Calculated properties

HISS predicts that HfAl2 (P6/mmm) has a calculated band gap of 0.0 eV.
AM05 gives K2PdF3Br (Amm2) a calculated band gap of 0.9 eV.
HSE06 predicts that Zr2MoTiSi4 (Pm) has a calculated band gap of 0.0 eV.
rVV10 predicts that Sc3BiSeTe5 (Cm) (+2% (100) biaxial strain) has a calculated band gap of 0.6 eV.
optB88-vdW predicts that HfNbSnC (P-3m1) has a calculated band gap of 0.0 eV.
optPBE-vdW gives ordered Sn0.125Si0.875 (R3) (+4.5% biaxial (0001) strain at constant perpendicular cell length) a calculated band gap of 0.0 eV.
TM gives Ba3SrTa2O9 (P-3m1) (+2.4% biaxial (10-10) strain at constant perpendicular cell length) a calculated band gap of 3.4 eV.
HISS predicts that In6P5As (C222) has a calculated band gap of 1.5 eV.
WC gives LaRuZn (P-6m2) a calculated band gap of 0.0 eV.
r2SCAN+D4 predicts that α-boron (R-3m) (+2.4% biaxial (0001) strain at constant perpendicular cell length) has a calculated band gap of 1.9 eV. In the lab, unstrained B (β (rhombohedral), R-3m) shows a band gap of 1.6 eV.
r2SCAN+D4 gives bixbyite In2O3 (Ia-3) (-1.2% biaxial strain in the (001) plane) a calculated band gap of 1.7 eV. As measured, unstrained In2O3 (Ia-3) has a band gap of 2.7 eV.
GW (G₀W₀@PBE) gives ZrTiO4 (C2) a calculated band gap of 4.3 eV. As measured, ZrTiO4 (alloy, Pbcn) has a band gap of 3.65 eV (diffuse reflectance at room temperature).
HISS+SOC predicts that NiSe2 (nickel diselenide) (P-3m1) has a calculated band gap of 0.0 eV.
mBEEF gives Ta2NbTi3C3 (P3m1) a calculated band gap of 0.0 eV.
HSE06 predicts that BaCaCuAl (R3m) (cell parameters taken from BaCaCuGa) has a calculated band gap of 0.0 eV.
r2SCAN predicts that ordered MgIn0.5Al1.5O4 (R-3m) has a calculated band gap of 4.3 eV.
rev-vdW-DF2 gives Hg4SnPb3S4 (P3m1) a calculated band gap of 0.5 eV.
HSE06 gives ScZr3 (P4/mmm) (on the lattice of YZr3) a calculated band gap of 0.0 eV.
DD-RSH-CAM gives ordered Mg0.5Zn0.5S (P3m1) (+1.2% (0001) biaxial strain) a calculated band gap of 4.3 eV.
LDA gives CsK2Sb (cesium potassium antimonide) (Fm-3m) (-3% (001) biaxial strain) a calculated band gap of 0.8 eV. When CsK2Sb (cubic, AlCu2Mn type, Fm-3m) is measured, the band gap is 1.0 eV (p-type).
PBEsol gives YAgSe2 (C2) a calculated band gap of 0.7 eV.
HSE06 predicts that Ga2B4As3Bi3 (P3m1) (on the lattice of Ga2B4As3Sb3) has a calculated band gap of 0.4 eV.
WC predicts that In4TeN3 (Pm-3m) has a calculated band gap of 0.0 eV.
GW (G₀W₀@r2SCAN) predicts that MgGeO3 (R32) has a calculated band gap of 5.8 eV. Experiment gives MgGeO3 (Pbca) an optical gap of 5.68 eV (polycrystal, 295 K, diffuse reflectance).